ordered CdS0.2Te0.8 (Imm2) / PBEsol+D3 / calculated Eg^dir: 0.499 eV
Al4BAs5 (R3m) / HSE06 / calculated Eg^dir: 1.149 eV
NaCl-type CdS, -0.5% uniaxial strain parallel to [111] / HSE06 / calculated Eg^dir: 2.567 eV; vs experimental value: unstrained CdS (P63mc): band gap 2.42 eV
Hg2Cd4S3Se3 (P3m1), on the lattice of Hg2Zn4S3Se3 / sX-LDA / calculated Eg^dir: 0.999 eV
zinc-blende AlP (F-43m), biaxially strained by -3% in the (111) plane / r2SCAN0 / calculated Eg^dir: 5.118 eV; vs experimental value: unstrained AlP (F-43m): smallest direct gap 3.62 eV
NaCaAt3 (P63/mmc) / r2SCAN / calculated Eg^dir: 2.227 eV
MgZnO2 (R3m), -0.5% biaxial strain in the (0001) plane / HSE06 / calculated Eg^dir: 3.191 eV; vs experimental value: MgZnO2 (alloy, P63mc): band gap 4.5 eV (film)
Li2H6PtO6 (P-3), biaxially strained by -0.75% in the (0001) plane / HSE06+D3 / calculated Eg^dir: 4.634 eV / strain energy: 0.537 meV/atom / average in-plane normal stress (+ tensile, − compressive): -1.007 GPa
CsRb2InBr3Cl (Pm), biaxially strained by -0.8% in the (001) plane / TASK / calculated Eg^dir: 5.168 eV
Cs2InAs (Amm2) / HSE06 / calculated Eg^dir: 0.681 eV
GeSi2 (I-4m2), -1.2% uniaxial strain parallel to [001] / GLLB-SC / calculated Eg^dir: 0.781 eV
K2Li2PbO4 (C2/m) / ωB97X / calculated Eg^dir: 8.200 eV
C5H3ClN2O2 (P1) / optB88-vdW / calculated Eg^dir: 2.336 eV
Mg2C3 (C2/m), +3.6% strain along the [001] axis, no transverse cell relaxation / PBEsol / calculated Eg^dir: 2.016 eV
Ga3AlNP3 (Pmm2) / SCAN+rVV10 / calculated Eg^dir: 1.071 eV
RbBa2TaO5 (Immm) / HSE06 / calculated Eg^dir: 4.828 eV